Mn-Pt-Au compound MnPt9Au2 [#123], biaxial ε∥ = -1.5%, (100) plane by r2SCAN+SOC => DOS near EF (about ±0.4 eV) 0.820 states/eV per atom, maximum local spin moment 3.972 Bohr magnetons, largest magnitude of the atomic orbital moment μL 0.020 Bohr magnetons
Na3SbCo2O6 [#12], up-up-down spin configuration by DFT (PBEsol) => DOS near EF (about ±0.4 eV) 0.481 states/eV per atom, degree of spin polarisation around EF -30.92 %, maximum local spin moment 2.549 Bohr magnetons, energy referenced to the solution from a parallel initial spin alignment -0.471 meV per Co atom [experiment: Na3SbCo2O6 (C2/m): ordered moment = 1.79 μB (for Co, 1.5 K, neutron powder diffraction)]
VSn3S2Se6 [P2/m] by rMGGAC (remark: doubtful: the run may have ended in a false, metastable or unconverged electronic or spin state) => DOS near EF (about ±0.4 eV) 0.373 states/eV per atom, degree of spin polarisation around EF 59.23 %, maximum local spin moment 1.552 Bohr magnetons
Nb2RuAg3 [P63/mmc] by hybrid DFT (HSE06) => DOS near EF (about ±0.4 eV) 0.735 states/eV per atom, isotropic shear modulus μ (Hill approximation) 27.24 GPa, Hill-averaged Young's modulus 77.35 GPa, C11 233.2 GPa, C12 213.9 GPa, C13 91.22 GPa
Co-Ag compound CoAg [#166], ↑↓↑↓ spin stacking of (11-20) planes by DFT (LDA) => DOS near EF (about ±0.4 eV) 1.619 states/eV per atom, maximum local spin moment 1.324 Bohr magnetons
Y5S6 [C2/m] by AM05 => DOS near EF (about ±0.4 eV) 0.355 states/eV per atom
Mg4Hf4Cu3AgZn4 [#215] by WC+SOC (remark: doubtful) => DOS near EF (about ±0.4 eV) 0.382 states/eV per atom
Au8In2Bi [P-1], -0.8% biaxial strain in the (100) plane by OFR2 => DOS near EF (about ±0.4 eV) 0.322 states/eV per atom
W3FeCo4 [I4/mmm] by DFT (PBEsol) => DOS near EF (about ±0.4 eV) 0.855 states/eV per atom, isotropic shear modulus μ (Hill approximation) 137.8 GPa, Hill-averaged Young's modulus 356.9 GPa, highest zone-center phonon frequency of the computed cell 271.3 1/cm, maximum local spin moment 1.849 Bohr magnetons, νH 0.295
Pd-Au-Sn compound Pd9AuSn2 [#123] by DFT (r2SCAN) => DOS near EF (about ±0.4 eV) 0.704 states/eV per atom, isotropic shear modulus μ (Hill approximation) 39.27 GPa, Hill-averaged Young's modulus 109.3 GPa, C11 193.5 GPa, C12 158.7 GPa, C13 153.4 GPa
chromium niobium nitride Cr3Nb4N7 [#166], at 6 gigapascals by DFT (PBEsol) (remark: doubtful: two programs disagree under PBEsol) => DOS near EF (about ±0.4 eV) 0.559 states/eV per atom, degree of spin polarisation around EF 22.20 %, maximum local spin moment 2.437 Bohr magnetons
zirconium niobium molybdenum sulfide ZrNb2MoS8 [#156] by GFN1-xTB (tight binding) (remark: doubtful: it relaxed to a cell whose proportions differ from the given one's by over 8%) => DOS near EF (about ±0.4 eV) 0.648 states/eV per atom